{"compound": "UOTe", "space_group": "P4/nmm", "method": "LDA", "net magnetic moment [μB/atom]": 0.7}
{"compound": "γ′-TiCo3", "method": "r²SCAN+rVV10", "remark": "doubtful", "net magnetic moment [μB/atom]": 0.7}
{"compound": "ZrMnZn3Cu", "space_group": "R3m, no. 160", "method": "HSE", "net magnetic moment [μB/atom]": 0.3}
{"compound": "MnSnNi6", "space_group": "P4/mmm, no. 123", "system": "superlattice period 2 + 2", "method": "MS-PBEl", "net magnetic moment [μB/atom]": 0.7}
{"compound": "MoWCoNi", "space_group": "P4/nmm, no. 129", "system": "superlattice period 1 + 1", "method": "LDA (VWN)", "net magnetic moment [μB/atom]": 0.0}
{"compound": "HfVSe2S2", "space_group": "P3m1, no. 156", "system": "superlattice period 4 + 4", "method": "rVV10+SOC", "net magnetic moment [μB/atom]": 0.2}
{"compound": "Fe2MnPt2Ni", "space_group": "P4mm, no. 99", "method": "GGA-PBEsol", "remark": "not the ground state", "net magnetic moment [μB/atom]": 1.8}
{"compound": "MnRhCoGa", "space_group": "F-43m, no. 216", "method": "SOGGA", "net magnetic moment [μB/atom]": 1.0, "measured": "MnRhCoGa (alloy, Fm-3m): saturation moment per atom 0.8475 μB (5 K, SQUID magnetometry)"}
{"compound": "Ti3Mn3O", "space_group": "P31m, no. 157", "system": "superlattice period 1 + 1", "method": "GGA-PBEsol", "net magnetic moment [μB/atom]": 1.1}
{"compound": "chromium sulfide chloride", "system": "two-dimensional structure, bilayer, 0° twist, Cl atop Cr", "method": "TM", "remark": "doubtful", "net magnetic moment [μB/atom]": 0.0}
{"compound": "Sr2MnZnO2S2", "space_group": "P3m1, no. 156", "method": "GGA-PBEsol", "net magnetic moment [μB/atom]": 0.6}
{"compound": "CuNi", "space_group": "P-6m2, no. 187", "system": "superlattice period 3 + 3", "method": "SOGGA", "net magnetic moment [μB/atom]": 0.3}
{"compound": "Au2MnRhS4", "space_group": "P2", "system": "1 + 1 superlattice", "method": "HISS", "remark": "doubtful: the cell isn't fully relaxed", "net magnetic moment [μB/atom]": 0.5}
{"compound": "CrFeIr6", "space_group": "Pmma, no. 51", "system": "superlattice period 2 + 2", "method": "r²SCAN+SOC", "remark": "not the ground state", "net magnetic moment [μB/atom]": 0.6}
{"compound": "TaRuCoAl", "space_group": "F-43m, no. 216", "method": "LDA", "net magnetic moment [μB/atom]": 0.1}
{"compound": "Sc2Mn2CoAl", "space_group": "C2/m, no. 12", "method": "rMS-RPBEl", "net magnetic moment [μB/atom]": 0.4}